First-principles data

Experimentally, unstrained AlN (zinc blende, F-43m) has a band gap of 5.34 eV (indirect). At the GW (G0W0@PBE) level, AlN (F-43m) (+2% (111) biaxial strain) shows a calculated band gap of 4.5 eV.
When Ga (phase not stated) is measured, the band gap is 0 eV (a metal, no gap). At the WC level, Ga (R-3m) shows a calculated band gap of 0.0 eV.
At the PBEsol level, ordered NbAs0.5P0.5 (Pc) (+3% biaxial strain in (001), no Poisson relaxation) shows a calculated band gap of 0.0 eV.
Experimentally, Ga0.25Al0.75N (alloy, P63mc) has a band gap of 5.2 eV (film, doped, 295 K, photoluminescence). At the PBEsol0 level, ordered Ga0.25Al0.75N (P-43m) (+1.8% shear deformation between [001] and [110]) shows a calculated band gap of 5.2 eV.
At the PBEsol level, Li2TaNbO6 (R-3) (+1.2% (0001) biaxial strain) shows a calculated band gap of 2.8 eV.
As measured, SnSe2 (P-3m1) has a band gap of 1.0 eV (n-type). At the PBE0@PBE level, 1T-SnSe2 (P-3m1) shows a calculated band gap of 1.5 eV.
When ZnF2 (P42/mnm) is measured, the band gap is 7.0 eV. At the PBEsol level, ZnF2 (P3_121) shows a calculated band gap of 3.8 eV.
According to HSE06, a sheet of ScGe2SbS5 has a calculated band gap of 1.2 eV.
At the HSE06 level, Hg2SeTe (P3m1) (on the lattice of Cd2SeTe) shows a calculated band gap of 0.0 eV.
According to GW (G0W0@PBE), InBN2 (P3m1) (at the lattice parameters of GaBN2) has a calculated band gap of 2.7 eV.
According to PBE+D3, K3ZnH5 (I4/mcm) (+1.5% (001) biaxial strain) has a calculated band gap of 3.7 eV.
According to GW (G0W0@PBE), beta-NaS (P63/mmc) (+1% biaxial strain in the (0001) plane, other dimensions held) has a calculated band gap of 3.0 eV.
Experimentally, unstrained Cs2TeCl6 (Fm-3m) has an optical gap of 3.15 eV (powder, 300 K, UV-vis absorption). According to HSE06@PBE, vacancy-ordered double perovskite Cs2TeCl6 (+2% (001) biaxial strain) has a calculated band gap of 3.5 eV.
At the rSCAN level, BaSrZr2O6 (Fm-3m) shows a calculated band gap of 3.8 eV.
Measurements on unstrained GaAs (zincblende, F-43m) find a band gap of 1.43 eV. At the GW (G0W0@PBE) level, zinc-blende GaAs (F-43m) (uniaxial strain ∥ [001]: -3%, transverse dimensions constant) shows a calculated band gap of 1.0 eV.
According to SCAN, Au3Ga (Pm-3m) has a calculated band gap of 0.0 eV.
At the PBEsol level, CoPtPdZn (Pmm2) (+2% (100) biaxial strain) shows a calculated band gap of 0.0 eV.
According to GW (G0W0@PBE), tetragonal perovskite PbTiO3 (remark: doubtful: the step to a band edge, which was taken from another method's bands, may not hold here) has a calculated band gap of 3.8 eV.
At the PBE level, ScGaP2 (R-3m) shows a calculated band gap of 0.0 eV.
Experiment gives ZnGeN2 (Pna21) a band gap of 3.3 eV (orthorhombic, direct). At the HSE06 level, orthorhombic ZnGeN2 shows a calculated band gap of 3.3 eV.
At the HSE06@PBE level, PbClBr (P4/nmm) shows a calculated band gap of 3.7 eV.
At the AM05 level, Ru2P (Pnma) shows a calculated band gap of 0.0 eV.
According to r2SCAN, Th3Si2 (P4/mbm) (-1% (100) biaxial strain) has a calculated band gap of 0.0 eV.
Experimentally, Hf0.5Ti0.5O2 (orthorhombic, Pbcn) has an optical gap of 3.42 eV (film, annealed, indirect allowed transition, XPS Hf:Ti 0.38:0.62, optical absorption). According to GW (G0W0@PBE), ordered Hf0.5Ti0.5O2 (P-4m2) has a calculated band gap of 4.0 eV.
According to PBE, MnFe2Ge (R-3m) (remark: doubtful) has a calculated band gap of 0.0 eV.
At the LDA level, Pb2Si3C2Ge3 (R3m) (on the lattice of Sn2Si3C2Ge3) shows a calculated band gap of 0.0 eV.
At the RPBE level, Cu2InAlO4 (P-3m1) shows a calculated band gap of 0.8 eV.
At the GW (G0W0@PBE) level, BaHgF4 (R-3m) shows a calculated band gap of 4.3 eV.
At the vdW-DF-cx level, LuScSi2O7 (C2) shows a calculated band gap of 4.7 eV.
In experiments on Si0.5Ge0.5 (alloy, amorphous), the optical gap is 1.45 eV (film, hydrogenated a-Si,Ge:H, about 50 at.% Ge, glow discharge, Tauc plot). According to HSE06@PBE, zinc-blende Si0.5Ge0.5 (-1.6% (001) biaxial strain) has a calculated band gap of 0.9 eV.
Experimentally, unstrained ZnO (zinc blende, F-43m) has a band gap of 3.27 eV. According to GW (G0W0@PBE), ZnO (F-43m) (-1.5% biaxial strain in the (111) plane, other dimensions held) has a calculated band gap of 1.8 eV.
At the PBEsol level, Pb4C3Ge (P-4m2) (+3% biaxial strain in (001), no Poisson relaxation) shows a calculated band gap of 0.0 eV.